* BN (F-43m), at 8 GPa: GGA-PBEsol shear modulus (Hill average) 402.1 GPa, Young's modulus (Hill average) 911.6 GPa, elastic constant C11 828.8 GPa, elastic constant C12 207.6 GPa, elastic constant C44 477.9 GPa; vs experiment: BN (F-43m) at ambient pressure: C44 480 GPa; BN (cubic (c-BN), F-43m) at ambient pressure: C11 820 GPa, C12 190 GPa; BN (cubic, F-43m) at ambient pressure: shear modulus 409 GPa, Young's modulus 900 GPa (polycrystal, 298 K, binderless sintered, grain size 2-12 um)
* Ta₂TiC₃ (Immm, #71): PET-OMAD-S (machine-learned potential) bulk modulus 280 GPa
* CaMg2N2 (P-3m1): MS2 hole mass (harmonic mean over directions) 0.482 m_e
* cassiterite (SnO₂), (001) biaxial strain, ε = -2%: GGA-PBEsol lattice constant a 4.675 Å, lattice constant c 3.263 Å, density 7.018 g/cm³, mean distance to the nearest neighbour 2.028 Å, shortest distance from O to its first shell of neighbours 2.028 Å, longest distance from O to its first shell of neighbours 2.072 Å; vs experiment: unstrained SnO2 (cassiterite, P42/mnm): density 6.95 g/cm³ (single crystal); unstrained SnO2 (tetragonal, P42/mnm): a = 4.737, c = 3.185 Å
* Ti₂PtAl (P4/mmm, #123): MACE-MPA-0 (machine-learned potential) (remark: without LO-TO splitting) highest zone-center phonon 291 cm⁻¹
* zircon-type YVO₄: GGA-PBE (remark: without LO-TO splitting) highest zone-center phonon 878 cm⁻¹; vs experiment: highest zone-centre phonon 890 cm⁻¹ (spontaneous Raman)
* AlB₂N₂P (I-4m2, #119), -3.6% uniaxial strain parallel to [100]: PET-MAD-S 1.6 (machine-learned potential) volume 9 Å³ per atom
* CsAu (Pm-3m), +0.5% biaxial strain in the (001) plane: GGA-PBEsol calculated smallest direct gap 1.315 eV
* galena (PbS) (Fm-3m, #225), NaCl-type starting structure: r2SCAN+SOC volume 26 Å³ per atom; vs experiment: volume 25.98 Å³/atom (200 K, diffraction)
* CaF2-type NiSi₂, at 20 GPa: GGA-PBEsol (remark: doubtful) phonon-limited resistivity at 300 K 11 μΩ cm; vs experiment: NiSi2 (Fm-3m) at ambient pressure: resistivity 50 μΩ cm (approximate value, silicide formed at 750 C)
* Al₃N₂P (Imm2, #44): GGA-PBEsol shear modulus (Hill average) 79.11 GPa, Young's modulus (Hill average) 201.0 GPa, Poisson's ratio (Hill average) 0.270, Vickers hardness (empirical estimate) 11.95 GPa, longitudinal speed of sound in a polycrystal 9.207 km/s, transverse speed of sound in a polycrystal 5.168 km/s
* Zn₄S₃O (P-43m, #215): LDA energy of mixing from ZnS and ZnO in the F-43m structure 72.93 meV/atom
* KMgCl₃ (Pm-3m, #221): PET-OMAD-S (machine-learned potential) (remark: without LO-TO splitting) highest zone-center phonon 292 cm⁻¹
* alpha-quartz SiO₂: GGA-PBEsol (remark: without LO-TO splitting) highest zone-center phonon 1140 cm⁻¹; vs experiment: highest zone-centre phonon 1157 cm⁻¹ (1.5 K, infrared reflectivity fit)
* c-BAs, (001) biaxial strain, ε = +0.75%: GGA-PBE calculated band gap 1.1 eV; vs experiment: unstrained BAs (F-43m): band gap 1.8 eV (approximate value)
* Ga₃N₂P (Imm2, #44): r²SCAN calculated smallest direct gap 0.594 eV
* TiAl3 (Fmmm): LDA calculated band gap 0.0 eV; vs experiment: TiAl3 (phase not stated): band gap 0 eV (metallic, no gap)
* D022 NbAl₃ (I4/mmm, #139): PET-OMAD-S (machine-learned potential) shear modulus (Hill average) 85.34 GPa, Young's modulus (Hill average) 205.1 GPa, elastic constant C11 211.2 GPa, elastic constant C12 104.9 GPa, elastic constant C13 35.81 GPa, elastic constant C33 256.2 GPa
* LiTaO₃ (P6₃22, #182): GGA-PBEsol density 8.025 g/cm³, mean distance to the nearest neighbour 2.005 Å, lattice constant a 4.971 Å, lattice constant c 4.562 Å, mean distance from the Ta site to its 3 nearest neighbours 1.994 Å; vs experiment: LiTaO3 (R3c): density 7.5 g/cm³ (single crystal)
* IrF3 (R-3c): GLLB-SC hole mass (harmonic mean over directions) 2.961 m_e
* Ruddlesden-Popper Sr₂TiO₄, (001) biaxial strain, ε = -2%: GGA-PBEsol (remark: without LO-TO splitting) highest zone-center phonon 612 cm⁻¹; vs experiment: unstrained Sr2TiO4 (I4/mmm): highest zone-centre phonon 578 cm⁻¹ (powder, Raman)
* NaTiS₂ (R-3m, #166): r²SCAN resistivity times mean free path, ρλ (in the basal plane) 11.13 10⁻¹⁶ Ω m², resistivity times mean free path, ρλ (along c) 194.6 10⁻¹⁶ Ω m²
* MgZnO₂ (R-3m, #166), -0.8% uniaxial strain parallel to [1-100]: rigid-ion Morse (force field) volume 9 Å³ per atom
* wurtzite CdSe (P6₃mc, #186), at 1.5 GPa: PBE0 calculated band gap 2.1 eV; vs experiment: CdSe (P63mc) at ambient pressure: band gap 1.7 eV (300 K)